Calculated properties

VMoRhIr (Pmmm) by DFT-r2SCAN → mean atomic volume 14.1 Å³ per atom
TlYZnSe<sub>3</sub> (Cmcm) by r²SCAN+rVV10 → mean atomic volume 26.5 Å³ per atom
CaNi<sub>4</sub>P<sub>3</sub> (P4/mmm) by DFT-r2SCAN → mean atomic volume 13.2 Å³ per atom
C<sub>18</sub>H<sub>12</sub>CuS<sub>12</sub> (P-1) by r²SCAN+rVV10 → mean atomic volume 12.4 Å³ per atom; vs experiment: volume = 12.90 Å³/atom (293 K, diffraction)
TiVF<sub>6</sub> (R-3) by r²SCAN+U → mean atomic volume 13.8 Å³ per atom
HfZrCu (Cmcm) by DFT-r2SCAN → mean atomic volume 18.9 Å³ per atom
K<sub>3</sub>Tl<sub>2</sub>RhO<sub>6</sub> (C2/m) by DFT-r2SCAN → mean atomic volume 14.8 Å³ per atom
SrPbF<sub>4</sub> (P4/mmm) by DFT-r2SCAN → mean atomic volume 16.7 Å³ per atom
LiAg<sub>3</sub>Np<sub>2</sub>S<sub>6</sub> (C2/m) by DFT-r2SCAN → mean atomic volume 20.9 Å³ per atom
Cs<sub>2</sub>LiVI<sub>6</sub> (C2/m) by r²SCAN+U+rVV10 → mean atomic volume 38.5 Å³ per atom
Ba2CuGeSi2 (Fmmm) by DFT-r2SCAN → mean atomic volume 25.7 Å³ per atom
Sr3Au2In3 (Cmcm) by DFT-r2SCAN → mean atomic volume 28.8 Å³ per atom
NaGaCl2F2 (Cmcm) by DFT-r2SCAN → mean atomic volume 19.7 Å³ per atom
FeRh<sub>4</sub>Pt<sub>5</sub> (Pmmm) by DFT-r2SCAN → mean atomic volume 14.5 Å³ per atom
Sr5CaSe6 (C2/m) by r²SCAN+rVV10 → mean atomic volume 29.6 Å³ per atom
MnScPaO<sub>6</sub> (P312) by r²SCAN+U → mean atomic volume 12.0 Å³ per atom
BaCu(CO3)2 (P-1) by r²SCAN+U → mean atomic volume 12.9 Å³ per atom
V<sub>2</sub>Pt<sub>3</sub>Zn (P4/mmm) by DFT-r2SCAN → mean atomic volume 14.3 Å³ per atom
Mg<sub>2</sub>IrPd (P4/mmm) by DFT-r2SCAN → mean atomic volume 15.1 Å³ per atom
ZrSbSe<sub>4</sub> (C2/m) by r²SCAN+rVV10 → mean atomic volume 26.8 Å³ per atom
YPt<sub>2</sub>Cu<sub>3</sub> (Imm2) by DFT-r2SCAN → mean atomic volume 15.8 Å³ per atom
C<sub>6</sub>H<sub>8</sub>BrN (Pnma) by r²SCAN+rVV10 → mean atomic volume 10.2 Å³ per atom; vs experiment: volume = 10.96 Å³/atom (173 K, diffraction)
double perovskite Rb<sub>2</sub>KScF<sub>6</sub> (Fm-3m) by DFT-r2SCAN → mean atomic volume 18.4 Å³ per atom; vs experiment: volume = 18.34 Å³/atom (300 K, diffraction)
ZnPt<sub>2</sub>O<sub>6</sub> (P-31m) by DFT-r2SCAN → mean atomic volume 10.9 Å³ per atom
La10Y9S27 (C2/m) by DFT-r2SCAN → mean atomic volume 24.0 Å³ per atom
K<sub>2</sub>AgAsI<sub>6</sub> (R3) by r²SCAN+rVV10 → mean atomic volume 38.5 Å³ per atom
Ba2CuCr2F14 (C2/c) by r²SCAN+U → mean atomic volume 14.3 Å³ per atom
NaPuO<sub>3</sub> (Pnma) by r²SCAN+U → mean atomic volume 13.7 Å³ per atom
C13H14ClNO7S (P-1) by r²SCAN+rVV10 → mean atomic volume 10.2 Å³ per atom
NaCr<sub>3</sub>S<sub>5</sub> (C2/m) by DFT-r2SCAN → mean atomic volume 18.6 Å³ per atom
Y<sub>2</sub>CuAuGe<sub>2</sub> (P3m1) by DFT-r2SCAN → mean atomic volume 19.9 Å³ per atom
La<sub>6</sub>As<sub>5</sub>P (C2/m) by r²SCAN+rVV10 → mean atomic volume 29.1 Å³ per atom